Simulation summary

HfZrSSe3 [Cm], sheet, 3 layers
functional: PET-OMat-S+D3(BJ) (machine-learned potential)
cleavage energy Ecl: 0.4 J/m^2

Pt3Ag2 [R-3m]
functional: optB86b-vdW
electronic density of states near the Fermi level (within about 0.2 eV): 0.851 states/eV per atom

Na3Sr3Sb2Bi(10-10) slab [P-62m], 21.3 Å thick film
functional: r2SCAN
conduction band minimum below the vacuum level: 2.1 eV

Mg4SiGe3P2As6 [P1]
functional: PET-OMAD-S (machine-learned potential)
G_VRH: 25.84 GPa
modulus of elasticity (Hill average): 67.60 GPa
highest Γ-point phonon frequency of the simulation cell: 438.1 1/cm
alloy formation enthalpy from the C2 parent compounds Mg2Si2PAs3 and Mg2Ge2PAs3: 0.498 meV/atom
ν_VRH: 0.308
polycrystalline P-wave velocity: 4.979 km s⁻¹

Mn3Fe, slab cut parallel to the (0001) plane, film thickness ca. 12 Å, {0001} surface in the underlying hexagonal setting, Ni substitution at the outermost Fe positions
functional: HISS
workfunction: 4.2 eV

Mg3La3PdIn2, slab cut parallel to the (10-10) plane, ~13 Å thick, indexed on the ordered crystal's axes, outermost In replaced by Sn
functional: r2SCAN
calculated bandgap energy: 0.0 eV

Ru2PtGa3 [Cmmm]
functional: EV93
electronic density of states near the Fermi level (within about 0.2 eV): 0.221 states/eV per atom

MgScNb2N4 [P2/m]
functional: r2SCAN
cell length a: 5.326 angstrom
lattice parameter b: 3.085 angstrom
c: 5.486 angstrom

WRh2 [I41/amd]
functional: HSE06
electronic density of states near the Fermi level (within about 0.4 eV): 0.507 states/eV per atom

CsCuCdSeS [C2/m]
functional: PBEsol
B0: 21 GPa

TeO3 [R-3c]
functional: HSE06
cell length a: 4.959 angstrom
c: 13.01 angstrom
calculated density: 6.317 g/cm³
average nearest-neighbor distance: 1.905 angstrom
shortest interatomic distance: 1.905 angstrom
measured: a = 4.9, c = 13.02 Å (powder X-ray diffraction), density 5.08 g/cm³ (288 to 298 K)

AlB2-type ZrB2 [P6/mmm], La substituting for Zr, 1 in 8
functional: PBEsol
electronic density of states near the Fermi level (within about 0.4 eV): 0.127 states/eV per atom